DFT results

## Ga2ZnS2Te2 [C2, no. 5]
LDA results
V/N: 24.5 Å3/atom

## Mg3V2O8 [Cmce], +1% biaxial strain in the (001) plane, other dimensions held
r2SCAN results
remark: without LO-TO splitting
maximum zone-center phonon frequency (no LO-TO splitting): 916 cm⁻¹

## 3R-tungsten(IV) selenide, -0.5% biaxial strain parallel to (0001)
optB88-vdW results
V/N: 21.4 Å3/atom
experimental value: unstrained WSe2 (P63/mmc): volume 20.26 Å³/atom (diffraction)

## Nb4Ta2C3 [P-3m1, no. 164]
r2SCAN results
DOS within ~0.2 eV of E_F: 0.249 states/eV per atom

## Cu2GeSiAs4 [I-42m, no. 121]
HSE06 results
V/N: 20.7 Å3/atom

## Al4P3Sb [R3m, no. 160], uniaxial strain ∥ [0001]: +2.4%, transverse dimensions constant
PET-MAD-S 1.6 (machine-learned potential) results
elastic strain energy: 5.601 meV atom⁻¹
axial stress under uniaxial loading (tensile positive): 3.323 GPa

## BiZnBaF [P4/nmm, no. 129]
PBEsol results
formation energy per atom: -1.71 eV/atom

## ZnGe2O5 [C2/c, no. 15]
r2SCAN results
conduction-band effective mass: 0.28 m₀

## ZnBaGe [P4/nmm, no. 129]
r2SCAN results
V/N: 26.5 Å3/atom
experimental value: ZnBaGe (P63/mmc): volume 27.68 Å³/atom (diffraction)

## Zn4MgTe5 [I-4m2, no. 119]
PET-MAD-S 1.6 (machine-learned potential) results
bulk modulus K: 44 GPa

## ScAgO2 [R-3m, no. 166]
r2SCAN results
V/N: 16.6 Å3/atom

## BaSr2NiO4 [C2/c], at 7.5 GPa
SOGGA11 results
net magnetization: 0.25 μB/atom

## Ti3ZrSe8 [R-3m, no. 166]
r²SCAN+D3(BJ) results
density: 5.119 g cm⁻³
average nearest-neighbor distance: 2.569 Å
lattice constant a: 7.201 Å
lattice parameter c: 18.78 Å
mean distance d_avg of the 3 nearest atoms from the Se site: 2.584 Å

## InLiRbCsH6 [P3m1, no. 156], +0.8% biaxial strain parallel to (0001)
PBEsol results
remark: without LO-TO splitting
maximum zone-center phonon frequency (no LO-TO splitting): 1324 cm⁻¹

## Nb4Zr2C3 [P-3m1, no. 164], in the Ti2Nb4C3 lattice
r2SCAN results
DOS within ~0.2 eV of E_F: 0.643 states/eV per atom

## Hg3ZnSe4 [Cm, no. 8]
HSE06 results
theoretical electronic band gap: 0.35 eV